First-principles data

crystal & space group & case & method & result & expt. \\
\hline
Cu$_{2}$NiCo$_{2}$ & Imm2, no. 44 & (010) biaxial strain, ε = +0.5% & DFT-PBEsol & mean atomic volume 11 Å3/atom & - \\
HgHf$_{2}$ & I4/mmm, no. 139 & - & DFT-PBEsol & density 14.74 g/cm3; mean nearest-neighbour (NN) spacing 3.017 Å; a 3.292 Å; length of lattice vector c 11.59 Å; mean bond length between the Hg site and its 12 nearest neighbours 3.109 Å & a = 3.345, c = 11.496 Å \\